{"formula": "Pt4AgTi5", "sg": "Pmmm, no. 47", "xc": "HISS", "atomic volume [Å³ per atom]": 15}
{"formula": "SnTe2", "sg": "P-3m1, no. 164", "xc": "LDA", "atomic volume [Å³ per atom]": 29}
{"formula": "ZrTa2VSi2", "sg": "Cm, no. 8", "xc": "MACE-MPA-0 (machine-learned potential)", "atomic volume [Å³ per atom]": 16}
{"formula": "ZnHf2In3", "sg": "P2/m", "xc": "HSE06", "atomic volume [Å³ per atom]": 21}
{"formula": "TaRuNiCu", "sg": "Pmmm", "xc": "HISS", "atomic volume [Å³ per atom]": 13}
{"formula": "Nb2PdSi2", "sg": "Immm, no. 71", "case": "+1.5% uniaxial strain along [100]", "xc": "PET-OMat-S (machine-learned potential)", "atomic volume [Å³ per atom]": 16}
{"formula": "LaSnN", "sg": "P4/nmm, no. 129", "xc": "MS2", "atomic volume [Å³ per atom]": 25}
{"formula": "ZnSiPBi", "sg": "I2_12_12_1, no. 24", "xc": "PBEsol", "atomic volume [Å³ per atom]": 24}
{"formula": "InGaAsP", "sg": "R3m", "xc": "r2SCAN+D3(BJ)-ATM", "atomic volume [Å³ per atom]": 24}
{"formula": "ZrSiO4", "sg": "I41/amd", "xc": "vdW-DF-cx", "atomic volume [Å³ per atom]": 11, "measured": "volume 10.91 Å³/atom (diffraction)"}
{"formula": "MgTiZrPd", "sg": "Cmm2, no. 35", "xc": "PBEsol", "remark": "doubtful: it relaxed to a cell whose proportions differ from the given one's by over 8%", "atomic volume [Å³ per atom]": 18}
{"formula": "ZrTiCo6Al4", "sg": "I4/mmm, no. 139", "xc": "PET-OMat-S (machine-learned potential)", "atomic volume [Å³ per atom]": 13}
{"formula": "Cu2SnO2", "sg": "C2/c", "xc": "PET-MAD-S 1.6 (machine-learned potential)", "atomic volume [Å³ per atom]": 14}
{"formula": "Cu2In2B", "sg": "Immm, no. 71", "xc": "PET-MAD-S 1.6 (machine-learned potential)", "atomic volume [Å³ per atom]": 15}
{"formula": "LuAlTa2O8", "sg": "P2/m, no. 10", "xc": "PET-OMAD-S (machine-learned potential)", "atomic volume [Å³ per atom]": 12}
{"formula": "PtPd", "sg": "I41/amd", "xc": "TM", "atomic volume [Å³ per atom]": 15}
{"formula": "BaAu2SnS4", "sg": "I222, no. 23", "xc": "PET-OMat-S (machine-learned potential)", "atomic volume [Å³ per atom]": 28}
{"formula": "PbMnF6", "sg": "R-3, no. 148", "xc": "SevenNet-0 (machine-learned potential)", "atomic volume [Å³ per atom]": 17}
{"formula": "Sr2MgS3", "sg": "P-3m1, no. 164", "xc": "PBEsol", "atomic volume [Å³ per atom]": 23}
{"formula": "NaYSeTe", "sg": "I2_12_12_1, no. 24", "case": "+0.8% biaxial strain in the (001) plane", "xc": "PBEsol", "atomic volume [Å³ per atom]": 32}
{"formula": "In2GaN3", "sg": "P-3m1, no. 164", "xc": "PBEsol", "atomic volume [Å³ per atom]": 12}
{"formula": "LaHBrI", "sg": "R3m", "case": "at 0.5 GPa", "xc": "SevenNet-l3i5+D3(BJ) (machine-learned potential)", "atomic volume [Å³ per atom]": 27}
{"formula": "InBr2", "sg": "C2/m, no. 12", "xc": "rVV10", "atomic volume [Å³ per atom]": 36}
{"formula": "NaLuO2", "sg": "P6_3/mmc, no. 194", "case": "-1% uniaxial strain along [1-100]", "xc": "r2SCAN", "atomic volume [Å³ per atom]": 13}